Calculated properties

Compound & Symmetry & Case & experimental value & Theory & Remark & Result \\
\hline
ordered Al₀.₅In₁.₅GeS & C2 & - & - & HSE06 hybrid DFT & - & avg. NN distance at the Ge site (4 neighbors) 2.561 Å \\
Y₂BC₃ & Imm2 & - & - & vdW-DF-cx & doubtful: it includes the strain energy of another functional's geometry & mixing enthalpy with respect to P6/mmm YB₂ and P6/mmm YC₂ 175.4 meV/atom \\
Sc₃GaO₆ & R3̄ & - & - & DFT-LDA & doubtful: it includes the strain energy of another functional's geometry & formation energy per atom -3.5 eV/atom \\
AuPd2In & I4/mmm & - & - & r2SCAN meta-GGA & - & atomic volume 17 Å³ per atom \\
Ca2ScAg3 & P4/mmm & - & - & PET-OMat-S (machine-learned potential) & - & arithmetic mean of the Voigt and Reuss shear moduli 18.41 GPa; Hill-averaged Young's modulus 48.68 GPa; C11 62.51 GPa; C12 39.58 GPa; C13 34.95 GPa; C33 66.94 GPa \\
Ti2Rh & I4/mmm & -1% uniaxial strain along [001] & - & PET-MAD-S 1.6 (machine-learned potential) & - & atomic volume 15 Å³ per atom \\
Sb₂Te₅ & Fdd2 & - & - & HSE06 hybrid DFT & - & computed direct band gap 1.312 eV \\
MgNb₂B₆ & P6/mmm & - & - & DFT (PBEsol) & without LO-TO splitting & maximum zone-center phonon frequency (no LO-TO splitting) 874 1/cm \\
Sr₂CuZn & R3m & - & - & DFT (PBEsol) & without LO-TO splitting & maximum zone-center phonon frequency (no LO-TO splitting) 179 1/cm \\
InAuNiSn & P3m1 & - & - & MACE-MPA-0 (machine-learned potential) & - & incompressibility 83 GPa \\
CaAl2O4 & P21/m & -0.8% biaxial strain in the (001) plane & CaAl2O4 (P21/m): a = 5.556, b = 3.763, c = 7.056 Å (on the paper's own axes); unstrained CaAl2O4 (P21/c): density 2.98 g/cm³ & HSE06 hybrid DFT & - & lattice parameter a 5.504 Å; b 3.737 Å; c lattice constant 7.069 Å; density 3.681 g/cm3; mean nearest-neighbor separation 1.937 Å; minimum first-shell distance around O 1.867 Å \\
RbKTe & P4/nmm & - & - & DFT (PBEsol) & doubtful & orientationally averaged effective hole mass (harmonic average) 1.265 mₑ \\
NaIn₂GaCl₄ & P2/m & - & - & MACE-MPA-0 (machine-learned potential) & - & lowest q = 0 optical phonon frequency ν_opt (minus sign if imaginary) -30.51 1/cm \\
TaSi₂C₃ & Imm2 & - & - & DFT (PBEsol) & - & lowest q = 0 optical phonon frequency ν_opt (minus sign if imaginary) 154.2 1/cm \\
AuSbF₆ & R3̄ & - & - & DFT (PBEsol) & doubtful & orientationally averaged effective hole mass (harmonic average) 4.048 mₑ \\
BaK₂SnS₂Se₂ & C2 & - & - & DFT (PBEsol) & - & formation energy per atom -1.1 eV/atom \\